First-principles data

Ir3Ru5B4 in P-6m2, hexagonal; r2SCAN; formation energy per atom: -0.2 eV atom⁻¹
MoHoSiB2 in P21/m, monoclinic; r2SCAN; formation energy per atom: -0.7 eV atom⁻¹
VMgLaO5 in P21/c, monoclinic; r2SCAN; formation energy per atom: -3.1 eV atom⁻¹
Cu6RbSb2 in R-3m, rhombohedral; r2SCAN; formation energy per atom: 0.0 eV atom⁻¹
antiperovskite Yb3SnO in Pm-3m; r2SCAN+rVV10; formation energy per atom: -1.8 eV atom⁻¹
B20 RuGe in P213; r2SCAN; formation energy per atom: -0.3 eV atom⁻¹
CdSrClF3 in P4/nmm, tetragonal; r2SCAN+rVV10; formation energy per atom: -3.1 eV atom⁻¹
Ba2Ir in P42/mnm; PBE; formation energy per atom: -0.1 eV atom⁻¹
CaY2Pd2 in C2/m; r2SCAN; formation energy per atom: -0.7 eV atom⁻¹
AlSb in F-43m; r2SCAN+D4; formation energy per atom: -0.2 eV atom⁻¹; vs expt.: formation enthalpy = -50.4 kJ/mol (298 K, tabulated standard enthalpy)
MgMoO4·H2O in C2/c, monoclinic; r2SCAN; formation energy per atom: -2.0 eV atom⁻¹
L12 Pt3Ti in Pm-3m, cubic; PBE; formation energy per atom: -0.9 eV atom⁻¹
Rb2B2As2O7 in R-3m, rhombohedral; r2SCAN; formation energy per atom: -2.0 eV atom⁻¹
ZnAl2Te4 in I-4; r2SCAN; formation energy per atom: -0.6 eV atom⁻¹
RhB in Cmcm, orthorhombic; r2SCAN; formation energy per atom: -0.3 eV atom⁻¹
β-Ga2O3 in C2/m; r2SCAN; formation energy per atom: -2.1 eV atom⁻¹; vs expt.: formation enthalpy = -1079 kJ/mol
Sn2Rb2O3 in Imma, orthorhombic; r2SCAN; formation energy per atom: -1.6 eV atom⁻¹
La2GeI2 in P-3m1, trigonal; vdW-DF-cx; formation energy per atom: -1.3 eV atom⁻¹
ScSBr in Pmmn, orthorhombic; rev-vdW-DF2; formation energy per atom: -1.9 eV atom⁻¹
ZnCu4Ir in Cmmm, orthorhombic; PBE; formation energy per atom: 0.0 eV atom⁻¹
PbLiP3O9 in P-1, triclinic; HSE06; formation energy per atom: -2.2 eV atom⁻¹
Bi2Ca3Cl12 in P312, trigonal; r2SCAN+rVV10; formation energy per atom: -2.0 eV atom⁻¹
NdRhIn5 in P4/mmm; PBEsol; formation energy per atom: -0.5 eV atom⁻¹
Co4ErB4 in P42/nmc, tetragonal; r2SCAN; formation energy per atom: -0.5 eV atom⁻¹
ErCaNaF6 in P3, trigonal; r2SCAN; formation energy per atom: -4.1 eV atom⁻¹
orthorhombic CoYO3; r2SCAN+U; formation energy per atom: -2.6 eV atom⁻¹
HfScCN in P4/nmm, tetragonal; r2SCAN; formation energy per atom: -1.6 eV atom⁻¹
SnScBaSe in Cmcm, orthorhombic; r2SCAN; formation energy per atom: -1.4 eV atom⁻¹
CeN2H2 in P-1, triclinic, treated as non-magnetic; r2SCAN+rVV10; formation energy per atom: -0.9 eV atom⁻¹
ReW2Si6 in Immm, orthorhombic; PBEsol; formation energy per atom: -0.4 eV atom⁻¹
fluorite-type Ga2Pt; r2SCAN; formation energy per atom: -0.6 eV atom⁻¹
B2 MgLa; PBE; formation energy per atom: -0.1 eV atom⁻¹; vs expt.: formation enthalpy = -24.3 kJ/mol (298 K)